Computed values

According to GW (G0W0 from r²SCAN), Y2O2(CO3) [Cmcm] has a calculated minimum vertical gap between the valence and conduction bands of 6.97 eV, a QP weight at the VBM of 0.79, a CBM quasiparticle weight Z of 0.84, a calculated electronic band gap Eg with SOC included of 6.97 eV and a calculated minimum direct band gap with spin-orbit coupling of 6.97 eV.

At the HSE06 hybrid DFT level, CaZnOS [Pca21] shows a calculated minimum vertical gap between the valence and conduction bands of 3.69 eV and a calculated electronic band gap Eg with SOC included of 3.68 eV. In experiments on CaZnOS (P63mc), the band gap is 3.7 eV (experimental value quoted from Sambrook et al. 2007). In experiments on CaZnOS (hexagonal, P63mc), the band gap is 3.7 eV.

At the HSE06 hybrid DFT level, NbMnCoAl [F-43m] shows a calculated minimum vertical gap between the valence and conduction bands of 1.18 eV and a calculated electronic band gap Eg with SOC included of 1.15 eV.

According to HSE06 hybrid DFT, Na2La(CO3)(PO4) [P21/m] has a calculated minimum vertical gap between the valence and conduction bands of 6.03 eV and a calculated electronic band gap Eg with SOC included of 6.03 eV.

At the HSE06 hybrid DFT level, RbH2ICl8 [P-1] shows a calculated minimum vertical gap between the valence and conduction bands of 3.22 eV, a calculated electronic band gap Eg with SOC included of 2.86 eV and a calculated minimum direct band gap with spin-orbit coupling of 2.86 eV.

At the r²SCAN+rVV10 level, Ba6RhAs2Cl3 [C2/m] shows a calculated minimum vertical gap between the valence and conduction bands of 1.74 eV.

At the GW (G0W0 from r²SCAN) level, skutterudite iridium triphosphide [Im-3] shows a calculated minimum vertical gap between the valence and conduction bands of 1.05 eV, a QP weight at the VBM of 0.80, a CBM quasiparticle weight Z of 0.79, a calculated electronic band gap Eg with SOC included of 0.78 eV and a calculated minimum direct band gap with spin-orbit coupling of 1.10 eV.

According to HSE06 hybrid DFT, C26H22Cl2IrN6 [P-1] has a calculated minimum vertical gap between the valence and conduction bands of 1.24 eV and a calculated electronic band gap Eg with SOC included of 0.90 eV.

According to HSE06 hybrid DFT, Pr(HSeO3)(SeO3) [Pca21] (remark: 4f levels left out) has a calculated minimum vertical gap between the valence and conduction bands of 5.17 eV.

According to HSE06 hybrid DFT, Li3Ca2TaS6 [C2/m] has a calculated minimum vertical gap between the valence and conduction bands of 2.60 eV, a calculated electronic band gap Eg with SOC included of 2.18 eV and a calculated minimum direct band gap with spin-orbit coupling of 2.48 eV.

According to r²SCAN+rVV10, C6H10S2 [P21/c] has a calculated minimum vertical gap between the valence and conduction bands of 3.62 eV.

At the HSE06 hybrid DFT level, Sr8Rh3IrO16 [I-4] shows a calculated minimum vertical gap between the valence and conduction bands of 0.38 eV.

According to HSE06 hybrid DFT, KNaGe2Cl6 [C2/c] has a calculated minimum vertical gap between the valence and conduction bands of 4.58 eV and a calculated electronic band gap Eg with SOC included of 4.57 eV.

At the r2SCAN meta-GGA level, TiVIrAl [F-43m] shows a calculated minimum vertical gap between the valence and conduction bands of 1.14 eV and a calculated electronic band gap Eg with SOC included of 0.33 eV.

According to HSE06 hybrid DFT, Li6HfTi2N6 [P-3] has a calculated minimum vertical gap between the valence and conduction bands of 3.35 eV, a calculated electronic band gap Eg with SOC included of 2.59 eV and a calculated minimum direct band gap with spin-orbit coupling of 3.34 eV.

At the HSE06 hybrid DFT level, calcium zirconate [I4/mcm] shows a calculated minimum vertical gap between the valence and conduction bands of 5.36 eV and a calculated electronic band gap Eg with SOC included of 5.31 eV.

At the HSE06 hybrid DFT level, Li2BeBr4 [I-42m] shows a calculated minimum vertical gap between the valence and conduction bands of 6.43 eV and a calculated electronic band gap Eg with SOC included of 6.32 eV.

At the HSE06 hybrid DFT level, C8H7N3 [P21/c] shows a calculated minimum vertical gap between the valence and conduction bands of 4.41 eV and a calculated electronic band gap Eg with SOC included of 4.41 eV.

According to HSE06 hybrid DFT, C16H14CoN8 [P21/c] has a calculated minimum vertical gap between the valence and conduction bands of 3.64 eV.

According to HSE06 hybrid DFT, C8H9FN6O [P-1] has a calculated minimum vertical gap between the valence and conduction bands of 4.16 eV and a calculated electronic band gap Eg with SOC included of 4.01 eV.

According to GW (G0W0 from r²SCAN), Sr5CaO6 [C2/m] has a calculated minimum vertical gap between the valence and conduction bands of 5.80 eV, a QP weight at the VBM of 0.76, a CBM quasiparticle weight Z of 0.85, a calculated electronic band gap Eg with SOC included of 5.68 eV and a calculated minimum direct band gap with spin-orbit coupling of 5.77 eV.

According to r²SCAN+rVV10, Tl2PbAuBr6 [P-1] has a calculated minimum vertical gap between the valence and conduction bands of 0.39 eV and a calculated electronic band gap Eg with SOC included of 0.17 eV.

According to HSE06 hybrid DFT, LaAt3 [Cmcm] has a calculated minimum vertical gap between the valence and conduction bands of 2.37 eV, a calculated electronic band gap Eg with SOC included of 1.33 eV and a calculated minimum direct band gap with spin-orbit coupling of 1.65 eV.

According to HSE06 hybrid DFT, Rb3PbZn2F9 [P-3m1] has a calculated minimum vertical gap between the valence and conduction bands of 6.11 eV, a calculated electronic band gap Eg with SOC included of 5.10 eV and a calculated minimum direct band gap with spin-orbit coupling of 5.59 eV.

At the HSE06 hybrid DFT level, KBaAs [P63/mmc] shows a calculated minimum vertical gap between the valence and conduction bands of 1.21 eV and a calculated electronic band gap Eg with SOC included of 1.11 eV.

At the HSE06 hybrid DFT level, Sr2OI2 [Ibam] shows a calculated minimum vertical gap between the valence and conduction bands of 4.50 eV, a calculated electronic band gap Eg with SOC included of 4.13 eV and a calculated minimum direct band gap with spin-orbit coupling of 4.25 eV.

According to HSE06 hybrid DFT, C11H8N3NiS4 [P-1] has a calculated minimum vertical gap between the valence and conduction bands of 1.68 eV.

At the GW (G0W0 from r²SCAN) level, ordered Hg0.25Cd0.75S [P-43m] shows a calculated minimum vertical gap between the valence and conduction bands of 1.77 eV, a QP weight at the VBM of 0.76, a CBM quasiparticle weight Z of 0.80, a calculated electronic band gap Eg with SOC included of 1.77 eV and a calculated minimum direct band gap with spin-orbit coupling of 1.77 eV.

According to HSE06 hybrid DFT, K2RuBr4Cl2 [C2/m] has a calculated minimum vertical gap between the valence and conduction bands of 1.80 eV.

According to HSE06 hybrid DFT, ordered BaBr0.5Cl1.5 [P-4m2] has a calculated minimum vertical gap between the valence and conduction bands of 6.45 eV and a calculated electronic band gap Eg with SOC included of 6.31 eV.

At the GW (G0W0 from HSE06) level, ordered Cd0.8Zn0.2O [I4] shows a calculated minimum vertical gap between the valence and conduction bands of 2.61 eV, a QP weight at the VBM of 0.77, a CBM quasiparticle weight Z of 0.84 and a calculated minimum direct band gap with spin-orbit coupling of 2.61 eV. As measured, Cd0.8Zn0.2O (alloy, Fm-3m) has an optical gap of 2.52 eV (film, Optical gap).

At the r2SCAN meta-GGA level, KSeO2Cl [P21/m] shows a calculated minimum vertical gap between the valence and conduction bands of 2.26 eV.